{"compound": "Zr4SiC2P", "space_group": "P-6m2, hexagonal", "method": "r2SCAN meta-GGA", "formation energy [eV/atom]": -1.1}
{"compound": "white tin (Sn)", "method": "LDA+SOC", "calculated band gap [eV]": 0.0, "lab value": "band gap = 0 eV (a metal, no gap)"}
{"compound": "Zr5Ga", "space_group": "P4/mmm, tetragonal", "method": "MACE-MPA-0 (machine-learned potential)", "lowest optical phonon at the zone centre (negative if imaginary) [cm⁻¹]": 61.73}
{"compound": "Ga7N2P5", "space_group": "R3m", "method": "r2SCAN meta-GGA", "remark": "without LO-TO splitting", "highest zone-center phonon frequency [cm-1]": 633}
{"compound": "ordered GaP0.2As0.2Sb0.6", "space_group": "R3m, rhombohedral", "system": "-0.8% (10-10) biaxial strain", "method": "DFT (PBEsol)", "energy relative to the unstrained cell [meV/atom]": 1.147, "mean in-plane stress, positive in tension [GPa]": -0.924}
{"compound": "V3Cu", "space_group": "Cmmm", "system": "at 20 GPa", "method": "DFT-LDA", "calculated band gap [eV]": 0.0}
{"compound": "NbNO", "space_group": "I41md, tetragonal", "method": "optB88-vdW", "formation energy [eV/atom]": -2.1}
{"compound": "CaCu4Cd", "space_group": "F-43m, cubic", "method": "mBEEF", "volume [Å³/atom]": 16}
{"compound": "Sr2Y2AgAuSe6", "space_group": "Amm2, orthorhombic", "method": "HISS", "volume [Å³/atom]": 26}
{"compound": "ordered In0.75Ga0.25Te0.5Se0.25S0.25", "space_group": "Cm, monoclinic", "method": "r²SCAN+rVV10", "remark": "doubtful: it includes the strain energy of another functional's geometry", "formation energy [eV/atom]": -0.5}
{"compound": "ordered Ni4Sn0.5Ge0.5", "space_group": "C2/m, monoclinic", "method": "HSE03", "volume [Å³/atom]": 13}
{"compound": "Cs2NbF4", "space_group": "I4/mmm, tetragonal", "method": "DFT (PBEsol)", "elastic constant C33 [GPa]": 60.59, "elastic constant C44 [GPa]": 1.74, "highest zone-centre vibration of the computed cell [cm⁻¹]": 458.6, "Poisson's ratio (Hill average)": 0.401}